SevenNet-l3i5 (machine-learned potential) gives Sn2TeS in P4/mmm (on the lattice of Pb2TeS) a compression modulus of 28 GPa.
r2SCAN+rVV10 gives InZr2C MAX phase (under biaxial strain of -1.5% in the (0001) plane) a density of electronic states g(E) within roughly 0.2 eV on either side of the Fermi level of 0.257 states/eV per atom.
PBE gives CoCdO2 in Pmmm, orthorhombic (same cell size and shape as CdMnO2) an average nearest-neighbour interatomic distance of 2.313 Å and an average nearest-neighbor distance at the 6-coordinate Co site of 2.318 Å.
PW91 predicts that cubic perovskite BiFeO3 has a total magnetic moment per atom of 0.58 μB per atom. Experimentally, BiFeO3 (perovskite) has a saturation moment per atom of 0.01 μB (in a saturating field, 5 K, weak ferromagnetism of canted antiferromagnet, epitaxial film, SQUID magnetometry).
PBE gives TiZr2Pb3O9 in Amm2, orthorhombic a formation enthalpy of -2.41 eV atom⁻¹.
r2SCAN gives TaMo in Cmmm a formation enthalpy of -0.10 eV atom⁻¹.
r2SCAN predicts that LiMnVO4 in Cmcm has a maximum local spin moment of 4.490 Bohr magnetons.
PBE predicts that TiNb2Mo3Co7 in R3m has a density of electronic states g(E) within roughly 0.4 eV on either side of the Fermi level of 1.300 states/eV per atom, a spin polarization near E_F of -4.87 % and a maximum local spin moment of 1.087 Bohr magnetons.
SevenNet-0+D3(BJ) (machine-learned potential) gives Zr2HfSiO8 in C2/m, monoclinic a formation enthalpy of -3.18 eV atom⁻¹.
EAM (force field) predicts that Co2PdPtCu4 in P4mm (+0.75% biaxial strain in the (001) plane) has a volume per atom of 12.4 A^3/atom.
LDA gives β-Co a density of electronic states g(E) within roughly 0.2 eV on either side of the Fermi level of 1.287 states/eV per atom, a Fermi-surface average of v_F of 3.392 10⁵ m/s, a spin polarization near E_F of -51.39 %, a shear modulus (VRH average) of 128.1 GPa, a polycrystalline Young's modulus (Hill) of 332.5 GPa and an elastic tensor component C11 of 373.7 GPa. In experiments on it, the Young's modulus is 199.7 GPa (β (fcc), 298 K) and the C11 is 225 GPa (298 K). In experiments on Co (P63/mmc), the shear modulus is 75 GPa.
MACE-MPA-0 (machine-learned potential) predicts that HfAl2PbO6 in P4/mmm, tetragonal has a compression modulus of 170 GPa.
r2SCAN gives face-centered cubic Ni (ferromagnetically ordered) a calculated energy band gap of 0.00 eV. In the lab, Ni (Fm-3m) shows a band gap of 0 eV (a metal, no gap).
LDA+SOC predicts that Mo2W in P-3m1, trigonal (under biaxial strain of +1% in the (0001) plane) has a density of electronic states g(E) within roughly 0.2 eV on either side of the Fermi level of 0.587 states/eV per atom and a Fermi-surface average of v_F of 7.092 10⁵ m/s.
SevenNet-l3i5 (machine-learned potential) predicts that ZnCdO2 in P3m1, trigonal ([0001] axis strained uniaxially by -2%) has a min. optical phonon freq. at Γ (imag. as negative) of 37.77 cm^-1.
LDA predicts that BaSrHf2O6 in P4/mmm (at 12 GPa) has a volume per atom of 13.0 A^3/atom.